DFT results

At the r²SCAN+U level, LiV3O4 (lithium vanadium oxide) in No. 91 shows a formation energy of -2.32 eV/atom. According to DFT (r2SCAN), BaHfAl in Pmmm has a magnetic moment of 0.02 Bohr magnetons per atom. At the r²SCAN+U level, MoBO3 in No. 167 shows an altermagnetic (AM) stabilisation energy ΔE = min(E_non-AM) − min(EAM) of -3.8 meV per magnetic atom. According to r²SCAN+U, CuMn(CO3)2 in No. 12 has a shear modulus of elasticity of 23 GPa and a Young's modulus E of 61 GPa. At the DFT (r2SCAN) level, NaCoMn2S4 (sodium cobalt manganese sulfide) in No. 31 shows a mean atomic volume of 21.6 Å³/atom. According to DFT (r2SCAN), SrCoPd intermetallic in No. 62 has a mean atomic volume of 21.9 Å³/atom. According to DFT (r2SCAN), D019 WCo3 in No. 194 (spin-unpolarized) has a mean atomic volume of 11.2 Å³/atom. Measurements on WCo3 (P63/mmc) find a volume of 11.69 Å³/atom (diffraction). According to r²SCAN+U+rVV10, CuFeO(OH)2F in No. 1 (remark: the magnetic order is undecided) has a magnetic moment of 0.50 Bohr magnetons per atom.